First-principles data

We ran r²SCAN on Co<sub>3</sub>Ir [P6<sub>3</sub>/mmc, #194] and found that its largest atomic moment is 2.02 μB, its magnetisation is 1.60 T, its size of the spin polarisation at Fermi level is 59 % and its lead of parallel spins over the best other order is 59 meV per magnetic atom. When Co2NiSi6 [P-3m1] is calculated with r²SCAN, the magnetic moment is 0.00 μB per atom. When a neutral Ga vacancy in ScIn2GaN4 [Pmn21] is calculated with r²SCAN, the change of the net moment by a vacancy is 1 μB. We ran r²SCAN on Nb<sub>3</sub>Pd<sub>2</sub>Pt<sub>6</sub>Au [C2/m, #12] and found that its formation energy is -0.59 eV per atom. We ran r²SCAN on NbO(PO4) [Pna21] and found that its volume is 14.5 Å³ per atom. In the lab, it shows a volume of 14.13 Å³/atom (diffraction). We ran r²SCAN on RbAlW2O8 [P-3m1] and found that its density is 5.01 g/cm³ and its energy above competing phases is 14 meV/atom. When LiRh<sub>4</sub>InGa<sub>4</sub> [P4/m, #83] is calculated with r2SCAN+rVV10, the density is 9.30 g/cm³, the energy above competing phases is 25 meV/atom, the cohesive energy is 4.61 eV/atom and the states at Fermi level is 0.31 per eV per atom. When FeB [I41/amd] is calculated with r²SCAN, the largest atomic moment is 2.19 μB, the magnetisation is 1.52 T, the size of the spin polarisation at Fermi level is 39 % and the lead of parallel spins over the best other order is 7 meV per magnetic atom. Experimentally, FeB (Pnma) has an ordered moment of 1.1 μB (for Fe, 4 K, magnetisation) and a saturation moment per atom of 0.549 μB (powder, magnetometry). We ran r²SCAN on a (211)-oriented surface of Ir<sub>3</sub>Sn<sub>7</sub> [Im-3m, #229] and found that its work function is 4.30 eV. We ran DD-r2SCANH with spin-orbit coupling on Ti2SnO6 [P42/mnm] and found that its excess of the least direct gap over the band gap by DD-r2SCANH is 0.00 eV. We ran r²SCAN on Ba<sub>4</sub>Sr<sub>5</sub>Cd<sub>3</sub>Mo<sub>4</sub>O<sub>24</sub> [P-1, #2] and found that its computed least direct gap is 2.74 eV. When T′-Nd2CuO4 [I4/mmm] is calculated with r²SCAN (remark: 4f moments left out), the magnetic moment is 0.00 μB per atom. When LiY<sub>3</sub>Sc<sub>4</sub>Si<sub>3</sub>Te [P4/nmm, #129] is calculated with r²SCAN, the density is 4.00 g/cm³, the energy above competing phases is 44 meV/atom, the cohesive energy is 4.65 eV/atom and the states at Fermi level is 0.53 per eV per atom. We ran r²SCAN on BaMgGe [P4/nmm, #129] (elements: metals) and found that its energy of the cheapest swap of two unlike atoms is 2.98 eV. We ran r²SCAN on the (110) surface of Cs2KYH4F2 [I4/mmm] and found that its ionization energy is 3.92 eV. When LaTiS<sub>3</sub> [Pnma, #62] is calculated with r²SCAN, the shear modulus is 47 GPa and the Young's modulus is 118 GPa. We ran r²SCAN on Li2VS2 [P-3m1] and found that its formation energy is -1.36 eV per atom. When BaCu<sub>2</sub>Al [R-3m, #166] is calculated with r²SCAN, the formation energy is -0.22 eV per atom. We ran r²SCAN on InZrN<sub>2</sub> [R-3m, #166] and found that its magnetic moment is 0.00 μB per atom. We ran r²SCAN on La<sub>2</sub>CuCoO<sub>6</sub> [P2<sub>1</sub>/c, #14] and found that its shear modulus is 56 GPa and its Young's modulus is 152 GPa. When the (100) surface of Ta5Nb2Te [P21/c] is calculated with RPBE (remark: on (100), nearest to Nb), the barrier to splitting gaseous H2 in RPBE is 0.76 eV. When V2O5 [Pnnm] is calculated with r2SCAN+U, the formation energy is -2.28 eV per atom. In the lab, V2O5 (Pmmn) shows a formation enthalpy of -1600 kJ/mol (298 K). When Ag<sub>8</sub>In<sub>7</sub>CmTe<sub>12</sub>Se<sub>4</sub> [P1, #1] is calculated with r2SCAN+rVV10, the formation energy is -0.41 eV per atom. When ZrTiGeO<sub>6</sub> [P321, #150] is calculated with PBEsol, the magnetic moment is 0.00 μB per atom.